Formula & Space group & Case & Method & Remark & Result & measured \\
\hline
IBr (iodine bromide) & Cmcm & - & optB86b-vdW & - & calculated energy band gap 1.23 eV & - \\
Li$_{4}$(PO$_{4}$)F & P$\bar{1}$ & - & HSE06 & - & calculated min. direct gap 8.14 eV & - \\
Fe$_{2}$V$_{4}$O$_{13}$ (iron tetrapolyvanadate) & P4/m & - & r2SCAN+U & - & magnetization M 0.00 μB per atom & - \\
Ba$_{2}$BeF$_{6}$ & C2/c & - & HSE06 & - & calculated min. direct gap 9.38 eV & - \\
CsScF₄ & No. 123 & - & PBE & - & E$_{f}$ -3.61 eV per atom & - \\
NaRuO2 & P-1 & no spin & r2SCAN+rVV10 & - & mass per unit volume 6.19 g/cm^3; E$_{coh}$ 4.75 eV per atom & - \\
NiCO$_{3}$ (nickel(II) carbonate) & R$\bar{3}$c & - & r2SCAN+U & - & E$_{f}$ -1.51 eV per atom & formation enthalpy = -713.5 kJ/mol (powder, 298.15 K, thermodynamic analysis of solubility measurements) \\
TiCrNi2B2 & Pmn21 & - & the learned potential PET-OMATPES, at its own relaxed structure and not DFT's & - & volume of the structure optimised with an ML potential alone 9.61 A^3/atom; formation energy (MLIP relaxation, no DFT) -0.516 eV per atom; energy above hull (E$_{hull}$) from relaxation with only a machine learning interatomic potential 106 meV per atom & - \\
spinel MnSc$_{2}$S$_{4}$ & - & - & r2SCAN+rVV10 & - & max. atomic moment 4.19 Bohr magnetons; saturation magnetic polarisation J$_{s}$ 0.00 T; FM stabilisation energy against the most favourable competing order -7 meV per magnetic atom & ordered moment = 5.27 μB (cubic spinel, single crystal, for Mn, 1.38 K, single-crystal neutron diffraction refinement) \\
Ra3Pr4O9 & R3 & - & r2SCAN & 4f levels left out & calculated energy band gap 3.37 eV & - \\
NaAlF$_{4}$ (sodium tetrafluoroaluminate) & Cmcm & - & HSE06 & - & calculated min. direct gap 9.12 eV & - \\
Cs₂AgIrCl₆ & No. 225 & - & PBE & - & mass per unit volume 4.68 g/cm^3; E$_{hull}$ (compound itself excluded from the hull) 34 meV per atom; E$_{coh}$ 3.12 eV per atom & - \\
Ba$_{2}$PdSi$_{2}$O$_{7}$ & P$\bar{4}$2$_{1}$m & - & r2SCAN & - & magnetization M 0.00 μB per atom & - \\
Rb5Sc3Mo2S10 & C2/m & - & r2SCAN+rVV10 & - & mass per unit volume 3.87 g/cm^3; E$_{hull}$ (compound itself excluded from the hull) 47 meV per atom & - \\
Pb$_{2}$VO$_{3}$F$_{2}$ & I4mm & - & r2SCAN+rVV10 & - & E$_{f}$ -2.25 eV per atom & - \\
CdAu$_{2}$F$_{8}$ & I4/m & - & HSE06 & - & calculated min. direct gap 3.41 eV & - \\